First-principles data

Crystal  Space group  System  Method  Remark  Result  experiment
rhombohedral GaAlBi$_{2}$  R3m  -  DFT-PBEsol  -  min. optical phonon freq. at Γ (imag. as negative) 29.64 cm^-1  -
tetragonal CaScRh$_{2}$  P4/mmm  keeping the CaYRh$_{2}$ lattice  DFT (r2SCAN)  doubtful  DOS near E$_{F}$ (about ±0.2 eV) 0.432 states/eV per atom; average Fermi velocity 5.899 10⁵ m/s  -
orthorhombic Mn$_{3}$Ga$_{2}$Al  Cmmm  -  DFT (r2SCAN)  without LO-TO splitting  highest-frequency Γ mode without LO–TO splitting 329 cm^-1  -
In2Ga3P3S3  Pmm2  -  SCAN+rVV10  -  effective mass of electrons 0.17 m₀  -
monoclinic BaGe$_{2}$Br$_{6}$  C2/m  keeping the PbGe$_{2}$Br$_{6}$ lattice  r2SCAN+rVV10  -  average distance from each atom to its closest neighbor 2.823 angstrom; average nearest-neighbor distance at the 6-coordinate Ba site 3.123 angstrom  -
monoclinic Cs$_{3}$Bi$_{3}$Se$_{5}$S  Cm  -  DFT (r2SCAN)  -  effective mass of electrons 0.21 m₀  -
rhombohedral In$_{2}$Sb$_{2}$S$_{3}$Se$_{3}$  R3m  ε$_{biax}$ = +1% in the (0001) plane  r2SCAN+D3(BJ)  -  theoretical E$_{g}$ 1.05 eV  -
Au2InGaTe4  P1  -  DFT (LDA)  doubtful: it includes the strain energy of another functional's geometry  formation enthalpy -0.13 eV per atom  -
tetragonal In$_{2}$GaAl$_{2}$N$_{5}$  I$\bar{4}$m2  -  DFT-PBEsol  doubtful  orientationally averaged electronic relative permittivity ε$_{r}$,∞ 6.469; lattice thermal conductivity at room temperature, averaged over x, y and z 69.84 W/mK; κ$_{L}$ (⊥ c, 300 K) 86.68 W/mK; average κ$_{L}$ at room temperature (isotopically pure) 72.01 W/mK; directionally averaged long-wavelength refractive index 2.543  -
tetragonal Ba$_{2}$RuAgC  P4/mmm  -  DFT-PBEsol  doubtful  DOS near E$_{F}$ (about ±0.2 eV) 0.597 states/eV per atom  -
rhombohedral KNbO3  R3m  -  DFT (r2SCAN)  without LO-TO splitting  highest-frequency Γ mode without LO–TO splitting 591 cm^-1  highest zone-centre phonon 600 cm⁻¹ (A1(TO) frequency)
WMoSi2  P21/m  -  optPBE-vdW  -  mean atomic volume 14.5 A^3/atom  -